DFT results

Calculations on an O atom (neighbours Ga at 1.85 Å (which has 3 O), Zn at 1.92 Å (5 O), In at 2.14 Å (5 O), Zn at 2.16 Å (4 O); 2.58 Å from the defect) at an O vacancy (charge +1; the missing O was bonded to 1 In, 1 Ga and 2 Zn; nearest metals Ga at 1.8 Å, Zn at 2.1 Å, Zn at 2.1 Å, In at 2.7 Å and In at 3.2 Å) in a-InGaZnO₄ with r2SCAN meta-GGA (remark: not checked against measurements; a learned potential made the glass; this form is never the stable one in HSE06) yield a ¹⁷O isotropic hfcc of -44.9 MHz, a smallest-magnitude principal value of the ¹⁷O hyperfine tensor of -36.0 MHz, a principal ¹⁷O hyperfine coupling constant of intermediate magnitude of -36.2 MHz and a largest-magnitude principal component of the oxygen-17 hyperfine interaction of -62.5 MHz.
With PBE0-D3(BJ) on r2SCAN+rVV10 geometries, we obtain for the reaction P=O + H2O → P(OH)-OH of one molecule with one P=O bond in amorphous phosphosilicate with a 1:8 phosphorus-to-silicon atom ratio (represented by Si₃₂P₄O₇₄) (at a 1.45 Å bond chosen as representative, where the P under attack has four O neighbors at 1.45, 1.57, 1.57 and 1.58 Å and the O of the double bond is bonded to 1 P) (remark: the same calculation in r2SCAN+rVV10 missed its lab check on reaction energies; the glass is a bond-switching model) a reaction energy relative to the gas-phase molecule and the pristine glass (negative = exothermic) of 0.40 eV.
With HISS, we obtain for an interstitial N2 molecule in amorphous In-Ga oxide (In:Ga = 1:5) (at a site beside a void where it rests at charge 0 as an N2 molecule, with N bonded to no metal, and N bonded to no metal, Fermi level at the conduction band minimum, against N2 gas) (remark: a learned potential made the glass; not checked against measurements; without dispersion; one site in one model) an E_form, charge state 0 of 1.31 eV.
Calculations on a regular Ge-Ge bond near the interface of GeO2 on Ge(001) (1.1 Å into the Ge from interface 1, total charge 0, reaction: among the atoms of Ge-Ge + NH3, a step that breaks Ge-Ge, Ge-Ge, Ge-N and N-H and forms Ge-H, Ge-N and Ge-H) with r2SCAN + transition-state theory with a kT/h prefactor (remark: one path at one site in one model; a more direct path may be much lower; not checked against measurements) yield a base-10 logarithm of the zero-point-corrected forward rate in s⁻¹ at 125 °C of -24.0, a base-10 logarithm of the zero-point-corrected forward rate in s⁻¹ at 400 °C of -8.7, a log10 kr (s⁻¹, ZPE-corrected, T = 125 °C) of 6.8 and a log10 kr (s⁻¹, ZPE-corrected, T = 400 °C) of 9.5.
Calculations on a free-standing (001) film of 6 cation layers cut from monoclinic (P21/c) ZrO2 (in-plane lattice relaxed, with areas as cut, bare) with one-shot HSE06 on r2SCAN+rVV10 orbitals and geometries (remark: not checked against measurements; the film left that phase as it relaxed, and what it became depends on the search) yield a slab energy in excess of the bulk crystal divided by the total area of both surfaces of 0.977 J/m² and an excess energy over the monoclinic bulk crystal (space group P21/c) of 272.9 meV per cation.
With r2SCAN+rVV10, we obtain for an isolated Cu adatom on Cu(100) with 0.25 ML of In substituted into the surface layer (remark: not checked against measurements; the adatom is metastable, as it's lower once it enters or rearranges the surface; the added element's arrangement is assumed) an adatom migration barrier for hopping in the most favourable direction of 0.529 eV and an activation barrier for atomic exchange between the adatom and the surface layer of 0.265 eV.
Calculations on the post-reactive complex for GeCl₄ + AlH(CH₃)₂ → GeHCl₃ + Al(CH₃)₂Cl (ligand exchange, gas phase) (S = 0) with r2SCAN-D4//ωB97X-D3(BJ) (remark: not checked against measurements) yield a ΔH_298 with respect to the isolated reactants of -147.8 kJ mol⁻¹.
Calculations on gaseous GaEtCl⁺ (singlet, cation of: chloro(ethyl)gallium) with ωB97X-D3(BJ) yield a Hirshfeld charge q(Ga) of 0.83 e, a total Hirshfeld charge of the C₂H₅ ligand of 0.18 e and a Hirshfeld charge q(Cl) of -0.01 e.
In experiments on La1 Zn2 (Imma), a = 4.689, b = 7.638, c = 7.593 Å (diffraction, on the paper's own axes). With r2SCAN meta-GGA, we obtain for La1 Zn2 (space group Imma) (b > c > a) an a-axis lattice constant of 4.673 Å, a unit-cell edge length b of 7.614 Å and a cell parameter along the c axis of 7.459 Å.
With r2SCAN meta-GGA, we obtain for an O atom (bonded to 2 In and 1 Zn at 1.95 to 2.14 Å) in amorphous In-Ga-Zn oxide (In:Ga:Zn = 1:1:2) (defect-free, quenched sample 3) (remark: such values missed their lab check; a learned potential made the glass) a nuclear quadrupole coupling constant C_Q of ¹⁷O of 3.99 MHz and an EFG tensor asymmetry of 0.61.
With r2SCAN meta-GGA, we obtain for an O atom (bonded to 2 In and 1 Ga at 1.86 to 2.16 Å) in amorphous In-Ga-Zn oxide (In:Ga:Zn = 3:1:1) (defect-free, quenched sample 2) (remark: such values missed their lab check; a learned potential made the glass) a nuclear quadrupole coupling constant C_Q of ¹⁷O of 2.08 MHz and an EFG tensor asymmetry of 0.42.
With CCSD(T) with measured sublimation enthalpies, we obtain for the overall reaction Mo(CH₂CHCH₂)₄(g) + 2 CH₃CH₂OH(g) → Mo(s) + 4 CH₃CHCH₂(g) + 2 CH₃CHO(g) an enthalpy of reaction at 298 K of -1.06 eV.
With PBE0-D3(BJ)//ωB97X-D3(BJ), we obtain for gaseous GaMe2(nPr) (name: dimethyl(propyl)gallium) (remark: not checked against measurements; the ion is at best metastable) an adiabatic EA of -0.07 eV and an anion VDE of 0.70 eV.
With rev-vdW-DF2, we obtain for Hf(OEt)4 adsorbed on bare Ru(0001) (coverage 0.63 × 10¹⁴ cm⁻², molecular state) a length of the shortest adsorbate-to-surface Hf-Ru bond of 2.62 Å.
Calculations on interstitial H in a non-crystalline In-Ga-Zn mixed oxide (In:Ga:Zn = 2:1:3 by moles of metal) (simulation cell of 162 atoms, sample ID 3) with HISS + transition-state theory with r2SCAN prefactors (remark: a learned potential made the glass; the activation energy is too high, to judge by measurements) yield a defect diffusivity at 100 °C in charge state +1, as log10(D in cm²/s) of -20.0, a defect diffusivity at 200 °C in charge state +1, as log10(D in cm²/s) of -16.1, a defect diffusivity at 300 °C in charge state +1, as log10(D in cm²/s) of -13.5 and a defect diffusivity at 400 °C in charge state +1, as log10(D in cm²/s) of -11.6.
With transition-state theory on HSE06-D3(BJ)//r2SCAN+rVV10, we obtain for the reaction C4H11O3Si* + H* → C4H10 + H2O3Si* at a full inhibitor layer of butyltrihydroxysilane (bound by Si(nBu)(OH)3 + OH* → SiC4H11O3* + H2O; 3.6 per nm²) on a-Al₂O₃ (7.2 OH/nm²) (1.11 nm² of surface per supercell) (remark: r2SCAN+rVV10 missed its lab check on layers' densities and losses; one patch of a glass that a learned potential made; the slab has a lower form) an Arrhenius activation energy for desorption of the gaseous product at 250 °C of 0.29 eV and a 250 °C desorption rate constant of the gaseous product, as log10(k/s⁻¹) of 12.6.
With r2SCAN+rVV10, we obtain for a free-standing (100) slab of polar orthorhombic (Pca21) HfO₂ with 6 cation layers (bulk P along [001], H₂O surface density of 3 per 25 Å² on each of the two faces) (remark: not checked against measurements; some molecules are loosely bound and turn easily; sensitive to the arrangement of H) a magnitude of the vacuum-level step across the film of 0.04 eV and an ionization potential change ΔI compared with the bare slab (bulk valence band top to vacuum level, both faces averaged) of -1.62 eV.
Calculations on amorphous Si3N4 with 4.3 F and 4.3 NH per nm² with r2SCAN ΔSCF on r2SCAN+rVV10 geometries (remark: its lab check passed, but had no case like this; one small patch, and a learned potential made the glass; the surface is metastable, as it has a lower form) yield a Si 2p3/2 binding energy (interior line, about 5 Å deep, referenced to the vacuum level, calibrated to one measured line) of 107.01 eV and a N 1s binding energy (interior line, about 5 Å deep, referenced to the vacuum level, calibrated to one measured line) of 402.81 eV.
With DFT-LDA, we obtain for (Ga, Ta) co-doped rutile TiO₂ with 2 Ga and 2 Ta on Ti sites in 8 formula units (stress-free orthorhombic cell (Imm2), most stable ordering examined, axes of the rutile prototype with a ≤ b) (remark: not checked against measurements; functionals disagree on whether it's polar; the cell is polar, so this may be a frozen ferroelectric's response; undoped rutile TiO2 comes out much too soft; includes local shifts around the defects) a P_ionic from formal oxidation states of 4.8 μC cm⁻².
With dielectric-dependent r2SCAN hybrid on r2SCAN geometries, we obtain for B_C at the extrinsic Frank partial in C (space group Fd3̄m) (Burgers vector 1/3⟨111⟩, line along ⟨110⟩, fault plane (111), core structure: 5/7 ring, with every atom fourfold, one defect per 10.1 Å of line) (remark: the same calculation in r2SCAN missed its lab check in Si) a binding energy to the dislocation in charge state -1 (positive = attractive) of 1.13 eV.
Calculations on a boron–vacancy defect pair (B_Si–V_Si) in c-Si (spin magnetic moments of 1 and 2 μB in charge states 0 and -1, respectively) with HISS + one-dimensional multiphonon theory with HSE06 coupling (remark: the spin is unsure; the carrier changes its orbital on the way; from an extrapolated curve; other routes probably dominate; such values missed their lab check badly, and real capture can be far faster) yield a direct multiphonon hole capture cross-section at 300 K, charge state -1 of 1.7e-22 cm².
Calculations on the reaction H(g) → H(surface) on AlN (101̄0) surface, bare before adsorption, with 19.4 × 10¹⁴ H atoms/cm² adsorbed (periodic surface cell, 0.93 nm² in area) with rev-vdW-DF2//r2SCAN+rVV10 (remark: not checked against measurements; a rebuilt layer, which a real surface needn't reach) yield an average reaction energy from zero to this coverage of -2.78 eV.
Calculations on HfF₄ on 2×1-reconstructed Si₀.₅Ge₀.₅(100) with both atoms of each dimer capped by one H (coverage 0.82 × 10¹⁴ cm⁻², molecular state) with r2SCAN+rVV10 (remark: one random arrangement of the alloy) yield a length of the shortest adsorbate-to-surface Hf-H bond of 2.44 Å and a largest Δd(Hf-F) on adsorption of 0.024 Å.
With r2SCAN meta-GGA, we obtain for interstitial Ru in amorphous Ta₂O₅ (total cell charge +4, mean over cells of the lowest-energy site) (remark: this method missed its lab check; a learned potential made the glass) a shortest interatomic distance from Ru of 1.89 Å.